At the r²SCAN level, orthorhombic Sn (elemental tin) (Cmce) (no spin) shows a calculated VBM–CBM gap of 0.00 eV. As measured, Sn (α, Fd-3m) has a band gap of 0.0 eV (300 K).
According to HSE06, trigonal LuBiF6 (P312) has a calculated VBM–CBM gap of 6.55 eV.
According to GW (G₀W₀@r2SCAN), tetragonal LiH4BO4 (lithium tetrahydroxyborate) (I-4) has a calculated VBM–CBM gap of 9.20 eV.
According to HSE06, orthorhombic BaThO3 (barium thorium oxide) (Pnma) has a calculated VBM–CBM gap of 5.54 eV.
At the r2SCAN+D4 level, triclinic Sb2OS2 (antimony oxysulfide) (P-1) shows a calculated VBM–CBM gap of 0.65 eV.
At the HSE06 level, orthorhombic CsCu2Cl3 (Cmcm) shows a calculated VBM–CBM gap of 3.44 eV. In experiments on CsCu2Cl3 (Cmcm), the optical gap is 4.33 eV (film, 90 K, optical absorption).
According to HSE06, tetragonal Rb2MgGeTe4 (I-42m) has a calculated VBM–CBM gap of 1.52 eV.
According to HSE06, tetragonal PbTa2O6 (lead metatantalate) (P4/mmm) has a calculated VBM–CBM gap of 2.90 eV.
According to r2SCAN+rVV10, monoclinic PdSeS (Pc) has a calculated VBM–CBM gap of 0.62 eV. When PdSeS (alloy, Pbca) is measured, the band gap is 0.65 eV.
According to HSE06, monoclinic K2WO3S (C2/m) has a calculated VBM–CBM gap of 4.64 eV.
At the r2SCAN+U level, TiNb2O3 (P4/mmm) shows a calculated VBM–CBM gap of 0.00 eV.
According to r²SCAN, cubic Fe3Rh (Pm-3m) has a calculated VBM–CBM gap of 0.00 eV.
At the HSE06 level, hexagonal LuYF6 (P-6) shows a calculated VBM–CBM gap of 10.38 eV.
According to r2SCAN+rVV10, α-K2Hg3Sn2S8 has a calculated VBM–CBM gap of 1.56 eV. As measured, K2Hg3Sn2S8 (Aea2) has a band gap of 2.39 eV (α, orthorhombic).
According to r²SCAN, orthorhombic Ti3AlC4 (Immm) has a calculated VBM–CBM gap of 0.00 eV.
At the HSE06 level, W3TeSe5 (C2/m) shows a calculated VBM–CBM gap of 1.32 eV.